Calculated properties

Ti₄Pt₃NiGe₄ [No. 38] | HSE06 | computed width of the largest electronic gap close to EF 1.111 eV | computed gap between the highest occupied and lowest unoccupied levels 1.111 eV
ScAlN₂ [No. 156], Ge replacing Al (site 1 of 2), 1 in 8 | B3PW91 | computed width of the largest electronic gap close to EF 3.961 eV | computed gap between the highest occupied and lowest unoccupied levels 0.000 eV
InAl₄P₄As [No. 44] | PBEsol | computed width of the largest electronic gap close to EF 1.160 eV | computed gap between the highest occupied and lowest unoccupied levels 1.160 eV
Al₇N₄P₃ [No. 8] | r2SCAN+D4 | computed width of the largest electronic gap close to EF 0.894 eV | computed gap between the highest occupied and lowest unoccupied levels 0.894 eV
Y₂Sc₂GaN₅ [No. 160] | M06 | computed width of the largest electronic gap close to EF 2.110 eV | computed gap between the highest occupied and lowest unoccupied levels 2.110 eV
K₃CuC₄N₄ [No. 161] | PBEsol+D3(BJ) | computed width of the largest electronic gap close to EF 4.170 eV | computed gap between the highest occupied and lowest unoccupied levels 4.170 eV
Cd₄Hg₂SeTe₅ [No. 156], neutral Te vacancy (site 1 of 5), 36-atom cell | HSE06 | computed width of the largest electronic gap close to EF 1.093 eV | computed gap between the highest occupied and lowest unoccupied levels 1.093 eV
La₄Cu₄O₄SSe₃ [No. 99], neutral Cu vacancy, 32-atom cell | PBEsol | computed width of the largest electronic gap close to EF 1.539 eV | computed gap between the highest occupied and lowest unoccupied levels 0.000 eV
Ca₃V₂O₈ [No. 12], Ta replacing vanadium, 1 in 8 | PBEsol (remark: doubtful: the cell isn't fully relaxed) | computed width of the largest electronic gap close to EF 3.424 eV | computed gap between the highest occupied and lowest unoccupied levels 3.424 eV; vs observed: undoped Ca3V2O8 (R3c): optical gap = 3.55 eV (powder, UV-vis diffuse reflectance onset)
pyrite-type SiN₂, Se replacing Si, 1 in 16 | HSE06 | computed width of the largest electronic gap close to EF 3.245 eV | computed gap between the highest occupied and lowest unoccupied levels 3.245 eV
MgAcReO6 [P312], neutral Re interstitial, 27-atom cell | SCAN (remark: doubtful: the moment doesn't fit the electron count, so bands are partly filled on this k-mesh) | computed width of the largest electronic gap close to EF 0.740 eV | computed gap between the highest occupied and lowest unoccupied levels 0.000 eV
SrCuSeF [No. 129], Na replacing Sr, 12.5% Na | HSE06 | computed width of the largest electronic gap close to EF 2.336 eV | computed gap between the highest occupied and lowest unoccupied levels 0.000 eV; vs observed: SrCuSeF (P4/nmm): band gap = 2.8 eV (film, UV-vis-NIR optical transmission)